We ran DFT (r2SCAN) on Li4NiFe3O8 (C2/m) and found that its density is 4.46 g/cm³ and its atomisation energy per atom is 4.76 eV/atom.

As measured, SiH3I (P21/c) has a volume of 19.59 Å³/atom (diffraction). We ran r2SCAN+D3 on SiH3I (P21/c) and found that its volume per atom is 19.3 A^3/atom.

We ran r2SCAN+U on MnF4 (P-1) (remark: the magnetic order is undecided) and found that its net magnetization is 0.00 μB per atom.

When O7P2Th (#148) is calculated with r2SCAN+rVV10, the formation enthalpy is -2.96 eV/atom.

We ran HSE06 with spin-orbit coupling on anti-ReO3-type NNa3 and found that its SOC-induced band gap narrowing (HSE06) is 0.00 eV.

We ran DFT (r2SCAN) on AlCo4Ga2Mn (#123) and found that its shear modulus G is 101 GPa and its Young modulus is 255 GPa.

We ran r2SCAN+rVV10 on Na2LaAcS4 (R-3m) and found that its density is 4.31 g/cm³, its energy relative to competing phases is 7 meV/atom and its atomisation energy per atom is 4.94 eV/atom.

We ran DFT-PBE on IrO6Ru2 (#136) and found that its density is 8.45 g/cm³, its energy relative to competing phases is -13 meV/atom, its atomisation energy per atom is 5.36 eV/atom and its density of states at the Fermi level is 0.48 per eV per atom.

When Z phase (CrNNb) (no spin) is calculated with DFT (r2SCAN), the formation enthalpy is -0.81 eV/atom.

When Te3Y2 (#70) is calculated with hybrid DFT (HSE06), the calculated minimum direct energy gap is 1.18 eV.

When CaFe2AsN (Cmcm) is calculated with PBEsol, from the Fermi surface, the ⟨ħω_p⟩ is 3.02 eV.

We ran r2SCAN+U on NaTiCl4 (P21/c) (remark: the magnetic order is undecided) and found that its net magnetization is 0.17 μB per atom.

We ran r2SCAN+rVV10 on BeHf5Te2 (#140) and found that its formation enthalpy is -0.45 eV/atom.

We ran DFT (r2SCAN) on LuPt2Th (#12) and found that its formation enthalpy is -1.35 eV/atom.

When TiTaB6 (Cm) is calculated with DFT (r2SCAN), the formation enthalpy is -0.62 eV/atom.

We ran DFT (r2SCAN) on GdRh3 (#166) and found that its net magnetization is 1.72 μB per atom.